DFT results

[revPBE+D3] In2S3 (#166), 2D sheet, 3-layer-thick film: calculated band gap = 0.87 eV [experimental value: bulk In2S3 (I41/amd): band gap 2.12 eV (powder, optical characterisation)]